First-principles data

LiNbO2 [P63/mmc] by r2SCANh => calculated band gap 2.40 eV
Sm-Ga-Al compound SmGa$_3$Al [I$\bar{4}$m2] by DFT (PBEsol) => energy to lift an f electron into the empty bands, in the Hubbard-I limit 6.0 eV
LaSnSbO₆ [P312] by hybrid DFT (HSE06) => calculated least direct gap 5.18 eV
PbZr5Te3Se [P1], no spin by DFT (r2SCAN) => volume 23.8 Å³ per atom
Sr$_2$FeRuO$_6$ (strontium iron ruthenium oxide) [C2/m] by DFT (r2SCAN) => density 5.77 g/cm³, energy above competing phases 47 meV/atom, cohesive energy 5.33 eV/atom
Ba$_3$Ni$_2$Tc$_2$O$_{12}$ (barium nickel technetium oxide) [P$\bar{4}$m2] by r2SCAN+U => largest atomic moment 1.72 μB, magnetisation 0.00 T, lead of parallel spins over the best other order -9 meV per magnetic atom
CaPt [Cmcm] by DFT (r2SCAN) => formation energy -0.94 eV per atom
RhSnS [P21/c] by r2SCAN+rVV10 => density 7.58 g/cm³, energy above competing phases -14 meV/atom, cohesive energy 4.76 eV/atom
Nb$_3$Ru$_3$Sb$_2$As [P3m1] by DFT (r2SCAN) => density 8.83 g/cm³, energy above competing phases 15 meV/atom, cohesive energy 5.67 eV/atom
NaTiO2 [I41/amd] by DFT (r2SCAN) => volume 10.7 Å³ per atom
Lu$_4$Ag$_4$O$_9$ (lutetium silver oxide) [Cm] by DFT (r2SCAN) => energy above competing phases 51 meV/atom
NaPS2 [Cm] by hybrid DFT (HSE06) => formation energy -0.49 eV per atom
CsAsF$_6$ [P3m1], temperature: 300 by PET-MAD, anharmonic (SCPH), on a structure that the potential relaxed and DFT didn't => lowest static frequency in the superlattice at 300 K by SCPH in a learned potential 15 cm⁻¹, static frequency of the softest mode that doubles the cell at 300 K by SCPH in a learned potential 15 cm⁻¹, static frequency of the lowest optical mode at Γ, if it's polar, at 300 K by SCPH in a learned potential 21 cm⁻¹, anharmonicity σ, with zero-point motion, at 300 K by SCPH in a learned potential 0.30, vibrational free energy at 300 K by SCPH in a learned potential 6.0 meV per atom, temperature from which it is stable by SCPH in a learned potential 0.0 K
TiFeCoSi [P4/nmm] by DFT (r2SCAN) => largest atomic moment 1.09 μB, magnetisation 0.25 T, size of the spin polarisation at Fermi level 100 %, lead of parallel spins over the best other order 36 meV per magnetic atom [experiment: TiFeCoSi (F-43m): saturation moment per atom = 0.3108 μB (magnetometry)]
Tl$_2$SeO$_4$ [P$\bar{3}$m1] by hybrid DFT (HSE06) => calculated least direct gap 4.10 eV
MnNbBr$_6$ (manganese niobium bromide) [P$\bar{3}$1m] by r2SCAN+U (remark: the magnetic order is undecided) => net magnetic moment 0.50 μB per atom
Cu$_4$Hf$_3$O$_8$ (copper hafnium oxide) [R$\bar{3}$m] by DFT (PBE) => net magnetic moment 0.00 μB per atom
InAlTe3 [Cc] by hybrid DFT (HSE06) => calculated band gap 1.78 eV
TeSe2 [C2] by r2SCAN+rVV10 => net magnetic moment 0.00 μB per atom
BaMg$_2$Sb$_2$ (barium magnesium antimonide) [P$\bar{3}$m1] by DFT (r2SCAN) => shear modulus 27 GPa, Young's modulus 67 GPa
CeCoPa$_2$O$_8$ (cerium cobalt protactinium oxide) [P4$_2$/nnm] by r2SCAN+U => net magnetic moment 0.00 μB per atom
TeSeO6 [R-3] by DFT (r2SCAN) => density 6.01 g/cm³, energy above competing phases 180 meV/atom, cohesive energy 3.28 eV/atom
Ca-Mg compound Ca$_7$Mg [Im$\bar{3}$m] by DFT (r2SCAN) => density 1.58 g/cm³, energy above competing phases 52 meV/atom, cohesive energy 2.01 eV/atom, states at Fermi level 1.12 per eV per atom
Tl3Hg2ScO3 [P21/m] by r2SCAN+rVV10 => calculated band gap 0.85 eV